Compound, Space group, System, measured, Functional, Remark, Result
ScSbNi2O6, R3, ε_biax = -0.5% in the (11-20) plane, -, hybrid DFT (HSE06), not the ground state, lowest zone-center optical phonon frequency (negative if imaginary) 180.1 1/cm
CuGePS, R3m, -, -, PET-OMAD-S (machine-learned potential), without LO-TO splitting, top zone-centre optical mode 398 1/cm
RbAlSiO4, I-4, -, -, DFT-PBEsol, without LO-TO splitting, top zone-centre optical mode 1032 1/cm
KNa2Hg3SbP, R3m, -, -, DFT (r2SCAN), -, E_f -0.10 eV per atom
Sn2Pb2STe2Se, Pm, -, -, r2SCAN+rVV10, -, ρ_calc 6.962 g/cm³; average distance from each atom to its closest neighbor 2.807 Å; cell length a 4.650 Å; b-axis length 4.336 Å; unit-cell parameter c 12.04 Å; angle between the a and c axes of the conventional cell 90.59 °
NaO3 (sodium ozonide), P2_1, 10 GPa, -, DFT (r2SCAN), "doubtful: the cells may differ in a second way, such as a distortion that only some of them made, so their differences needn't come from the stated change", ρ_calc 2.999 g/cm³; volumetric strain -24.31 %
gahnite (zinc aluminate), -, -, volume 9.46 Å³/atom (diffraction), WC, -, mean atomic volume 9.6 Å^3/atom
HgZn4Se2Te3, R3m, -, -, r2SCAN+SOC, -, calculated direct band gap 0.392 eV
MgAs2P2, P21/c, -, -, BEEF-vdW, -, bulk modulus B 49 GPa
Te4Sb3AsBr4, Cm, -, -, DFT (LDA), -, calculated electronic band gap 0.55 eV
Ga2Al5As4Sb3, R3m, -, -, MACE-MPA-0 (machine-learned potential), -, bulk modulus B 61 GPa
CaCu2SiS4, I-42m, -, -, r2SCAN+D4, without LO-TO splitting, top zone-centre optical mode 524 1/cm
Hf-Ti-W-Pd compound HfTiWPd, P4mm, cell parameters taken from HfTiNbPd, -, DFT-PBEsol, -, intrinsic resistivity at 300 K 19.9 μΩ-cm
full-Heusler FeCo2Ge, -, -1.2% [110] uniaxial strain, unstrained FeCo2Ge (Fm-3m): net moment 1.44 μB/atom, LAK, -, magnetic moment per atom 1.50 Bohr magnetons per atom
lanthanum rhodium aluminum silicide LaRhAl4Si2, P4/mmm, -, -, PET-OMat-S (machine-learned potential), -, bulk modulus B 95 GPa
rock-salt indium nitride, Fm-3m, -, InN (P63mc): volume 15.39 Å³/atom (diffraction), DFT-PBEsol, -, mean atomic volume 12.6 Å^3/atom